Calculated properties

[MACE-MPA-0 (machine-learned potential)] Sn₃TeSe₃ (space group P2₁/m, no. 11): shear modulus (Hill average) = 13.17 GPa, Young's modulus (Hill average) = 34.23 GPa, Poisson's ratio (Hill average) = 0.299, longitudinal speed of sound in a polycrystal = 2.869 km/s, transverse speed of sound in a polycrystal = 1.535 km/s, elastic Debye temperature = 163.2 K
[PET-MAD-S 1.6 (machine-learned potential)] BaPd₃Ga₄ (space group P4/mmm, no. 123): shear modulus (Hill average) = 20.86 GPa, Young's modulus (Hill average) = 57.51 GPa, elastic constant C11 = 116.3 GPa, elastic constant C12 = 48.15 GPa, elastic constant C13 = 67.33 GPa, elastic constant C33 = 114.0 GPa
[SevenNet-l3i5 (machine-learned potential)] Zr₄Zn₃Al (space group P4/mmm, no. 123): shear modulus (Hill average) = 28.86 GPa, Young's modulus (Hill average) = 79.33 GPa, elastic constant C11 = 124.7 GPa, elastic constant C12 = 100.4 GPa, elastic constant C13 = 98.58 GPa, elastic constant C33 = 109.1 GPa
[r2SCAN] YVO₄ (space group I4₁/amd, no. 141): shear modulus (Hill average) = 53.34 GPa, Young's modulus (Hill average) = 142.1 GPa, elastic constant C11 = 254.7 GPa, elastic constant C12 = 50.66 GPa, elastic constant C13 = 88.79 GPa, elastic constant C33 = 318.9 GPa; vs measured: Young's modulus = 133 GPa, C11 = 244.5 GPa (zircon, 300 K, ultrasonic), C12 = 48.9 GPa, C13 = 81.2 GPa, C33 = 313.7 GPa (zircon, 300 K, ultrasonic)
[PET-OMAD-S (machine-learned potential)] Cd8La2LiZn (space group Pmm2): shear modulus (Hill average) = 20.00 GPa, Young's modulus (Hill average) = 53.35 GPa, highest zone-centre vibration of the computed cell = 410.5 cm⁻¹, Poisson's ratio (Hill average) = 0.334, longitudinal speed of sound in a polycrystal = 3.223 km/s, transverse speed of sound in a polycrystal = 1.610 km/s
[PBEsol] BaIn₂Po₄ (space group I422, no. 97): shear modulus (Hill average) = 13.19 GPa, Young's modulus (Hill average) = 33.32 GPa, elastic constant C11 = 33.46 GPa, elastic constant C12 = 16.62 GPa, elastic constant C13 = 15.99 GPa, elastic constant C33 = 49.32 GPa
[PET-OMAD-S (machine-learned potential)] Sn₃CdTe₄ (space group Cmmm, no. 65): shear modulus (Hill average) = 19.48 GPa, Young's modulus (Hill average) = 50.84 GPa, Poisson's ratio (Hill average) = 0.305, longitudinal speed of sound in a polycrystal = 3.191 km/s, transverse speed of sound in a polycrystal = 1.691 km/s, elastic Debye temperature = 181.5 K
[HSE06] Cs2MgBr2Cl2 (space group I4/mmm): shear modulus (Hill average) = 8.03 GPa, Young's modulus (Hill average) = 20.74 GPa, elastic constant C11 = 32.26 GPa, elastic constant C12 = 13.97 GPa, elastic constant C13 = 8.12 GPa, elastic constant C33 = 26.56 GPa
[MACE-MPA-0 (machine-learned potential)] KIBr (space group C2/m, no. 12): shear modulus (Hill average) = 2.53 GPa, Young's modulus (Hill average) = 7.00 GPa, highest zone-centre vibration of the computed cell = 193.7 cm⁻¹, energy of mixing from KBr2 and KI2 in the C2/m structure = -31.15 meV/atom, Poisson's ratio (Hill average) = 0.384, longitudinal speed of sound in a polycrystal = 2.186 km/s
[PBEsol] In₂Ga₄P₅As (space group P3m1, no. 156): shear modulus (Hill average) = 42.31 GPa, Young's modulus (Hill average) = 106.7 GPa, elastic constant C11 = 136.4 GPa, elastic constant C12 = 45.31 GPa
[PET-OMAD-S (machine-learned potential)] Nb₃W₂Mo (space group P4mm, no. 99): shear modulus (Hill average) = 69.60 GPa, Young's modulus (Hill average) = 187.8 GPa, elastic constant C11 = 327.0 GPa, elastic constant C12 = 154.0 GPa, elastic constant C13 = 148.0 GPa, elastic constant C33 = 314.1 GPa
[MACE-MPA-0 (machine-learned potential)] HfTi₃MoIr₃ (space group C2/c, no. 15): shear modulus (Hill average) = 71.05 GPa, Young's modulus (Hill average) = 190.6 GPa, highest zone-centre vibration of the computed cell = 275.5 cm⁻¹, energy of mixing from Ti4MoIr3 and Hf4MoIr3 in the I4/mmm structure = 25.43 meV/atom, Poisson's ratio (Hill average) = 0.342, longitudinal speed of sound in a polycrystal = 4.740 km/s
[PET-OMAD-S+D3(BJ) (machine-learned potential)] Ca₂MgAsSb (space group Cmc2₁, no. 36): shear modulus (Hill average) = 27.63 GPa, Young's modulus (Hill average) = 68.58 GPa, Poisson's ratio (Hill average) = 0.241, longitudinal speed of sound in a polycrystal = 4.562 km/s, transverse speed of sound in a polycrystal = 2.664 km/s, elastic Debye temperature = 298.1 K
[SevenNet-0 (machine-learned potential)] YSc₂S₃ (space group P3̄m1, no. 164): shear modulus (Hill average) = 28.91 GPa, Young's modulus (Hill average) = 78.46 GPa, elastic constant C11 = 130.5 GPa, elastic constant C12 = 64.45 GPa, elastic constant C13 = 81.46 GPa, elastic constant C33 = 106.3 GPa
[HSE06] Ba2SrCaP2O (space group Immm): shear modulus (Hill average) = 33.84 GPa, Young's modulus (Hill average) = 83.35 GPa, energy of mixing from Ba2Sr2P2O and Ba2Ca2P2O in the I4/mmm structure = 11.46 meV/atom, Poisson's ratio (Hill average) = 0.232, longitudinal speed of sound in a polycrystal = 4.797 km/s, transverse speed of sound in a polycrystal = 2.835 km/s
[PET-OMAD-S (machine-learned potential)] CaLaPtSi (space group Pm, no. 6): shear modulus (Hill average) = 22.51 GPa, Young's modulus (Hill average) = 60.70 GPa, highest zone-centre vibration of the computed cell = 316.3 cm⁻¹, energy of mixing from Ca2PtSi and La2PtSi in the P21/m structure = -10.39 meV/atom, Poisson's ratio (Hill average) = 0.348, longitudinal speed of sound in a polycrystal = 3.748 km/s